KNp2Te6 in Immm (+3% biaxial strain in the (001) plane, other dimensions held) was studied in r2SCAN+SOC (remark: doubtful: the k-mesh, or the interpolation on it, may be too coarse), where its largest spin moment on one atom equals 3.351 μB.

MnSb4Se7 in C2/m (spins 120° spiral) was studied in DFT (r2SCAN), where its largest spin moment on one atom equals 4.384 μB.

Within DFT (r2SCAN), NiMg2SrF8 in P2/m (120° spin spiral) is found to have a largest spin moment on one atom of 1.731 μB and an energy relative to the parallel start of -0.359 meV per Ni atom.

Within rSCAN, FeLiBr2I2 in C2 (-0.75% isotropic strain within the (001) plane) is found to have a largest spin moment on one atom of 3.715 μB.

NiSr2F6 in P-3m1 was studied in DFT-PBEsol, where its largest spin moment on one atom equals 1.658 μB.

CrCsTe2 in R3m (1 GPa) was studied in MGGAC, where its largest spin moment on one atom equals 3.281 μB.

Within DFT (r2SCAN), Na3CrH6 in C2/m (-1.5% biaxial strain in the (001) plane) is found to have a largest spin moment on one atom of 2.976 μB, a median energy of the optical transitions of 6.802 eV, an energy relative to the unstrained cell of 1.155 meV/atom and a mean in-plane stress, positive in tension of -1.071 GPa.

Cd2CoHgTe4 in Pmm2 was studied in DFT-PBEsol (remark: doubtful: it relaxed to a cell whose proportions differ from the given one's by over 8%), where its largest spin moment on one atom equals 1.883 μB.

Within DFT (LDA), CoScC in P42/mmc (magnetic ordering: ferromagnetic) (remark: doubtful) is found to have a largest spin moment on one atom of 0.000 μB.

TiHf2O5 in Cmc21 (6 GPa) was studied in r2SCAN+D3(BJ), where its largest spin moment on one atom equals 1.277 μB.

Within DFT-PBEsol, K2BaIrO4 in I-4m2 (-1% biaxial strain in the (001) plane) is found to have a largest spin moment on one atom of 1.099 μB and a mean in-plane stress, positive in tension of -2.006 GPa.

Within SCAN+rVV10, C8H12Cl4N4O2V2 in P-1 is found to have a largest spin moment on one atom of 1.010 μB.

Within DFT-PBEsol, CoGeF4 in C2/c is found to have a largest spin moment on one atom of 2.584 μB.

Within DFT (r2SCAN), Mn2PbCl6 in P-31m (-2% [0001] uniaxial strain) is found to have a largest spin moment on one atom of 4.527 μB, an energy relative to the unstrained cell of 0.955 meV/atom and a uniaxial stress, positive in tension of -0.588 GPa.

Within vdW-DF-cx, H4FeO2Cl2 in C2/m (+1.5% [001] uniaxial strain) is found to have a largest spin moment on one atom of 3.525 μB and a uniaxial stress, positive in tension of 0.634 GPa.

MnCs2F6 in P-3m1 (+1% isotropic strain within the (0001) plane) was studied in DFT (r2SCAN), where its largest spin moment on one atom equals 2.783 μB.

Within DFT-PBEsol, monoclinic WNiO4 (-2% isotropic strain within the (010) plane) is found to have a largest spin moment on one atom of 1.496 μB, a median energy of the optical transitions of 3.670 eV, an energy relative to the unstrained cell of 8.097 meV/atom and a mean in-plane stress, positive in tension of -6.031 GPa. As measured, unstrained WNiO4 (P2/c) has an ordered moment of 2.25 μB (single crystal, for Ni, single-crystal neutron diffraction).

Within hybrid DFT (HSE06), HNiOCl in Cm (↑↑ spin arrangement) is found to have a largest spin moment on one atom of 1.682 μB.

Within hybrid DFT (HSE06), CrO in P42/mmc is found to have a largest spin moment on one atom of 3.416 μB.

UCo5Si3 in P4/mmm was studied in DFT-PBEsol, where its largest spin moment on one atom equals 0.601 μB.

Zr3VHfS10 in P3m1 was studied in r2SCAN+D3(BJ), where its largest spin moment on one atom equals 1.424 μB.

GaCrB2O6 in R-3 (120° spin spiral) was studied in hybrid DFT (HSE06), where its largest spin moment on one atom equals 2.886 μB and its energy relative to the parallel start equals 0.628 meV per Cr atom.

Within PBEsol+U+SOC, C10H24Cu2N4O8 in P-1 (1 GPa) (remark: not the ground state) is found to have a largest spin moment on one atom of 0.666 μB and a largest orbital moment on one atom, in size of 0.075 μB.

Within DFT (r2SCAN), α-MnSO4 (-1.2% isotropic strain within the (001) plane) is found to have a largest spin moment on one atom of 4.202 μB, an energy relative to the unstrained cell of 1.492 meV/atom and a mean in-plane stress, positive in tension of -1.664 GPa. In experiments on unstrained MnSO4 (Cmcm), the ordered moment is 4.8 μB (for Mn, 4.2 K, neutron powder diffraction).